Calculated properties

According to DFT (r2SCAN), ordered Sr2NBr0.5I0.5 (No. 166) has a volume per atom of 25.8 Å³/atom.

At the SOGGA level, Ba2SrAs2 (No. 164) shows a volume per atom of 34.6 Å³/atom.

According to DFT (r2SCAN), Al5Ga (No. 65) has a volume per atom of 16.0 Å³/atom.

At the DFT (r2SCAN) level, Au4BP (P4/mmm) shows a volume per atom of 16.7 Å³/atom.

As measured, unstrained Si (Fd-3m) has a volume of 20.02 Å³/atom (298 K, diffraction). At the PET-MAD-S 1.6 (machine-learned potential) level, lonsdaleite Si ([0001] axis strained uniaxially by +0.5%) shows a volume per atom of 20.3 Å³/atom.

According to PET-OMat-S (machine-learned potential), Ag2ZnSnTe4 (I-4) has a volume per atom of 33.1 Å³/atom.

According to PET-OMat-S (machine-learned potential), Pt3CuAl2 (No. 156) has a volume per atom of 15.0 Å³/atom.

At the optB88-vdW level, CuSnBi (No. 186) shows a volume per atom of 25.8 Å³/atom.

According to r2SCAN+D4, CuPS3 (P42/mnm) has a volume per atom of 20.4 Å³/atom.

Experiment gives unstrained CdO (Fm-3m) a volume of 12.95 Å³/atom (diffraction). According to DFT (r2SCAN), rock-salt CdO (biaxially strained by -0.8% in the (001) plane) has a volume per atom of 12.9 Å³/atom.

At the r2SCAN+D3(BJ) level, TeOS (No. 11) shows a volume per atom of 18.8 Å³/atom.

When Nb3Au (Pm-3n) is measured, the volume is 17.66 Å³/atom (diffraction). At the DFT (r2SCAN) level, Nb3Au (No. 123) shows a volume per atom of 17.8 Å³/atom.